Computed values

Crystal, Space group, Case, Method, Remark, Result, experimental value
Ag3Fe, Pmm2, -, PBEsol, doubtful, ⟨v_F⟩ 3.318 10⁵ m/s, -
HfNb2O8Zr, P2/m, -, PBE, -, ΔE_f -2.82 eV/atom, -
ordered Mg0.5Zn0.5O, P3m1, -, MACE-MPA-0+D3(BJ) (machine-learned potential), -, volume per atom 9.7 A^3/atom, -
AlGa2N4Y, Pm, -, LAK, -, hole effective mass (harmonic mean over directions) 1.633 m_0, -
WTeO6, P4/mmm, -, PBE, doubtful, DOS near E_F (about ±0.2 eV) 0.086 states/eV per atom, -
ScTaO4 (scandium tantalate), Pnc2, -, MACE-MPA-0 (machine-learned potential), -, volume per atom 12.0 A^3/atom, -
ordered Hf0.5Ti0.5O2, P-421m, +1% uniaxial strain parallel to [100], rev-vdW-DF2, doubtful, effective mass of electrons 3.76 m_0, -
ZnSiO3 (zinc metasilicate), R32, -, MACE-MPA-0 (machine-learned potential), -, softest optical mode frequency at q = 0 (negative if unstable) 72.83 cm⁻¹, -
FeHSe2, Pnnm, (100) in-plane biaxial strain of +3%, MACE-MPA-0 (machine-learned potential), -, ΔE vs. the undeformed cell 9.385 meV atom⁻¹; mean in-plane stress σ_∥ (positive = tensile) 3.240 GPa, -
Br5ClCs2Pb2, Fmm2, "(010)-plane biaxial strain: -2.4%, cell clamped out of plane", PBEsol, -, effective mass of electrons 0.22 m_0, -
SeTe3VW, P3m1, -, rev-vdW-DF2, -, volume per atom 24.0 A^3/atom, -
Hf3ZrO8, P-4m2, -, PBE, -, volume per atom 11.3 A^3/atom, -
AsBiLi2S6Sn, P3, -, LDA, -, ΔE_f -0.65 eV/atom, -
CNbSiTa, R3m, -, LDA, -, ΔE_f -0.49 eV/atom, -
O6Pb2SnTi, Pmm2, (010) in-plane biaxial strain of +1%, PBE, -, length of lattice vector a 4.074 angstrom; lattice parameter b 7.946 angstrom; lattice constant c 4.320 angstrom; density 8.037 g/cm^3; avg. NN distance r_NN 2.065 angstrom; min. O–1NN distance 1.754 angstrom, -
Ga4As3N, P-43m, -, PBEsol, -, shear modulus (VRH average) 43.06 GPa; Young's modulus (Voigt–Reuss–Hill average) 110.4 GPa; stiffness matrix element C11 126.0 GPa; stiffness matrix element C12 63.19 GPa; stiffness matrix element C44 53.21 GPa; Voigt-Reuss-Hill Poisson ratio ν_VRH 0.281, -
AsF4Na, R-3m, -, r²SCAN+D3(BJ), -, hole effective mass (harmonic mean over directions) 3.418 m_0, -
anatase HfO2, I41/amd, -, rev-vdW-DF2, -, volume per atom 13.8 A^3/atom, HfO2 (P21/c): volume = 11.53 Å³/atom (diffraction)
As2B2GaP, P3m1, -, MACE-MPA-0 (machine-learned potential), -, shear modulus (VRH average) 50.07 GPa; Young's modulus (Voigt–Reuss–Hill average) 128.6 GPa; stiffness matrix element C11 167.3 GPa; stiffness matrix element C12 57.12 GPa; stiffness matrix element C13 58.92 GPa; stiffness matrix element C33 212.1 GPa, -
InNi2Sb, Pmma, -, r²SCAN+rVV10, -, DOS near E_F (about ±0.2 eV) 0.431 states/eV per atom, -
CdHgSe2, P3m1, -, PBEsol, doubtful, stiffness matrix element C44 11.69 GPa; Voigt-Reuss-Hill Poisson ratio ν_VRH 0.380; aggregate compressional wave velocity V_P 3.192 km/s; S-wave velocity of the polycrystalline material 1.406 km/s; Debye temperature (elastic) 154.4 K, -
Hf2MgNb, Pmm2, -, PBE, without LO-TO splitting, highest-frequency Γ mode without LO–TO splitting 259 cm⁻¹, -
Al2LiPt, Fm-3m, -, r2SCAN, -, volume per atom 13.9 A^3/atom, volume = 13.44 Å³/atom (diffraction)
GeSiZr, F222, lattice parameters set to TiGeSi values, LDA, -, theoretical energy band gap 0.00 eV, -
Cr2GdKO6, P4/mmm, lattice parameters set to KGdMo2O6 values, PBE, doubtful, spin polarisation near the Fermi level 100 %, -
ordered Hf0.5Ti0.5N, P4/mmm, -, LDA, -, density 10.31 g/cm^3; avg. NN distance r_NN 2.171 angstrom; length of lattice vector a 3.072 angstrom; lattice constant c 4.343 angstrom; avg. NN distance at the Ti site (6 neighbors) 2.172 angstrom, -
Ga5InS6, Cm, -, PBE+D3(BJ), -, hole effective mass (harmonic mean over directions) 0.376 m_0, -
CoNiI4, C2/m, +1% biaxial strain in the (100) plane, rev-vdW-DF2, -, length of lattice vector a 12.94 angstrom; lattice parameter b 3.916 angstrom; lattice constant c 6.762 angstrom; density 6.162 g/cm^3; avg. NN distance r_NN 2.670 angstrom; min. Co–1NN distance 2.647 angstrom, -
Al7As5P2, R3m, -, PBEsol, -, ΔE_f -0.47 eV/atom, -
SrBaHf2O6, P4/mmm, -, r2SCAN, -, theoretical direct band gap 4.516 eV, -
Be2BiBr, P3m1, -, LDA (VWN), -, DOS near E_F (about ±0.2 eV) 0.179 states/eV per atom, -
BaO6SrZr2, Pmm2, -1% uniaxial strain parallel to [010], PBE, -, theoretical energy band gap 3.27 eV, -